Computed values

| Formula | Space group | Case | Method | Cell volume per atom [Å^3/atom] | measured |
|---|---|---|---|---|---|
| ordered HfS0.5Se0.5Te | P3m1, #156 | - | r²SCAN+D3(BJ) | 27.1 | - |
| In2Ga2S3Se | P3m1 | at 1.5 GPa | rVV10 | 24.6 | - |
| hafnium nickel phosphide HfNi2P2 | P-3m1, #164 | - | DFT (PBEsol) | 13.9 | - |
| AlGaNSb | P-4m2, #115 | - | DFT-LDA | 17.9 | - |
| BaSr2Bi2 | P-3m1 | - | revPBE0 | 45.7 | - |
| Bi2Si2O7 | C2/m | at 3 GPa | r²SCAN+D3(BJ)-ATM | 13.3 | - |
| scandium tin tantalum oxide ScSn2TaO6 | Amm2, #38 | - | PET-OMAD-S (machine-learned potential) | 13.6 | - |
| tantalum oxide Ta2O5 | Cmmm, #65 | - | DFT (PBEsol) | 13.8 | Ta2O5 (Pmmm): volume 12.73 Å³/atom (diffraction) |
| LaAl3 intermetallic | R-3m, #166 | - | optB86b-vdW | 21.1 | - |
| cobalt molybdenum nitride Co3MoN4 | Pmn2_1, #31 | - | DFT (PBEsol) | 9.7 | - |
| MoV2C2 | R-3m | - | AM05 | 10.5 | - |
| rubidium lanthanum tin bromide RbLaSnBr6 | P312, #149 | - | MACE-MPA-0 (machine-learned potential) | 44.8 | - |
| AcBrS | P4/nmm, #129 | +2.4% [001] uniaxial strain | DFT (PBEsol) | 31.1 | - |
| MgHgSi2As4 | I-4 | - | r²SCAN+D3(BJ) | 23.3 | - |
| MoRu3 | P63/mmc | - | r2SCAN meta-GGA | 14.0 | - |
| HfCl2I2 | P2/c | - | r²SCAN+D3(BJ) | 35.1 | - |
| tantalum niobium boride Ta2NbB4 | Immm, #71 | - | DFT-LDA | 10.1 | - |
| MgHfN2 | R-3m | - | DFT (PBEsol) | 11.1 | - |
| As2In3P | I-4m2, #119 | - | DFT-LDA | 26.4 | - |
| ordered Cd0.75Mg0.25S0.25Te0.75 | P3m1, #156 | - | DFT-LDA | 30.6 | - |
| AsCaMgPSr | Cmc2_1, #36 | at 1 GPa | HSE06 hybrid DFT | 25.4 | - |
| B8 BaO | - | -1.2% [1-100] uniaxial strain | WC | 20.1 | - |
| cubic SiV3 | - | - | rev-vdW-DF2 | 12.9 | volume 13.03 Å³/atom (diffraction) |
| lanthanum cobalt tin silicide LaCo2SnSi | I4mm, #107 | - | PET-OMat-S (machine-learned potential) | 18.4 | - |